| compound | space group | case | expt. | theory | mean atomic volume [A^3/atom] |
|---|---|---|---|---|---|
| Pb2SnNbO6 | P4/mmm, no. 123 | - | - | MACE-MPA-0 (machine-learned potential) | 14.0 |
| GeO2 | I-4m2 | - | GeO2 (P42/mnm): volume 9.21 Å³/atom (diffraction) | LDA | 16.2 |
| KBiHf2O6 | Pmm2, no. 25 | pressure: 10 GPa | - | BLYP | 13.9 |
| Cd2SeS | F-43m | - | - | SevenNet-0 (machine-learned potential) | 28.1 |
| ordered Ta0.5Nb0.5 | Pm-3m, no. 221 | - | - | GGA-PBE | 18.2 |
| Rb2SnI6 | Fm-3m | -2.4% biaxial strain in the (001) plane | unstrained Rb2SnI6 (Fm-3m): volume 43.36 Å³/atom (diffraction) | PET-MAD-S 1.6 (machine-learned potential) | 42.4 |
| fluorite-type cobalt disilicide | - | - | volume 12.87 Å³/atom (diffraction) | optB88-vdW | 12.9 |
| NbTi3O8 | C2/m | +2.4% biaxial strain in the (100) plane | - | PET-MAD-S 1.6 (machine-learned potential) | 10.9 |
| HfZrN | Cmmm | -1.2% biaxial strain in the (100) plane | - | SevenNet-l3i5 (machine-learned potential) | 15.7 |
| GeO (germanous oxide) | P4/nmm, no. 129 | - | - | LDA | 13.0 |
| Rb2KFe2O4 | Cmcm, no. 63 | - | - | PBE+U | 19.7 |
| MoN | P-62m | - | MoN (P63mc): volume 10.01 Å³/atom (diffraction) | PW91 | 11.0 |